First-principles data

With TASK, we obtain for MgHgS2 (R-3m) a calculated energy band gap of 2.62 eV.
With HSE06 hybrid DFT, we obtain for the (010) surface of La5PAs4 (Immm) (9.1 Å film) a calculated energy band gap of 0.18 eV.
With HISS, we obtain for CaSc4Zn5 (P4/mmm) a calculated energy band gap of 0.00 eV.
Calculations on IrCo2Ga (F-43m) with OFR2 yield a calculated energy band gap of 0.00 eV.
With HSE06 hybrid DFT, we obtain for MnFe2PtNi4 (Amm2) a calculated energy band gap of 0.00 eV.
With HSE06 hybrid DFT, we obtain for a (010)-oriented surface of Pb3Sn2S2Te3 (Cm) (4.4 Å film) a calculated energy band gap of 1.74 eV.
Calculations on a (100)-oriented surface of Ti6CN2O3 (C2/m) (6.4 Å film) with HSE06 hybrid DFT yield a calculated energy band gap of 0.00 eV.
With r2SCAN+SOC, we obtain for Ti2TaNbC3 (R3m) a calculated energy band gap of 0.00 eV.
With r2SCAN meta-GGA, we obtain for the (100) surface of PdAu (Pmma) (7.0 Å film) a calculated energy band gap of 0.00 eV.
Calculations on a (001)-oriented film of thulium (about 8 Å thick, with Zr for the outermost Tm) with r2SCAN meta-GGA yield a calculated energy band gap of 0.00 eV.
With OFR2, we obtain for U2AsN2 (P-3m1) a calculated energy band gap of 0.00 eV.
Calculations on Sc4SbTeSeS (P2/m) with r2SCAN meta-GGA yield a calculated energy band gap of 0.00 eV.
With HSE12, we obtain for a (110)-oriented film of Mg4ZnGa (about 12 Å thick) a calculated energy band gap of 0.00 eV.
Experimentally, MgZn2O3 (alloy, P63mc) has a band gap of 3.99 eV (film, optical transmission). Calculations on a (100)-oriented surface of MgZn2O3 (Pmn21) (9.7 Å film) with GGA-PBEsol yield a calculated energy band gap of 1.62 eV.
With HSE06 hybrid DFT, we obtain for a (010)-oriented surface of scandium dioxide (C2/m) (6.7 Å film) a calculated energy band gap of 4.32 eV.
With HSE06 hybrid DFT, we obtain for a (110)-oriented surface of MgHfZrAg (P4mm) (6.7 Å film) a calculated energy band gap of 0.00 eV.
Calculations on a (010)-oriented surface of IrPdSi2 (P21/m) (10.5 Å film) with HISS yield a calculated energy band gap of 0.00 eV.
Calculations on the (100) surface of CaIrB (C2/m) (10.4 Å film) with r2SCAN meta-GGA yield a calculated energy band gap of 0.00 eV.
With HSE06 hybrid DFT, we obtain for a (10-10)-oriented surface of Sc2RuAl3 (P63/mmc) (13.7 Å film) a calculated energy band gap of 0.00 eV.
With PBEsol+D3(BJ), we obtain for a (11-20)-oriented surface of Sr2AsCl (R-3m) (11.1 Å film) a calculated energy band gap of 0.69 eV.
With BLYP, we obtain for ZrTiGe (I4/mmm) a calculated energy band gap of 0.00 eV.
Calculations on the (100) surface of CrSnO4 (I-4m2) (7.6 Å film) with HISS yield a calculated energy band gap of 3.08 eV.
Calculations on Sc4SbTeS2 (P2/m) with r2SCAN meta-GGA yield a calculated energy band gap of 0.00 eV.
With HSE06 hybrid DFT, we obtain for VRuRhZn (F-43m) (remark: doubtful) a calculated energy band gap of 0.23 eV.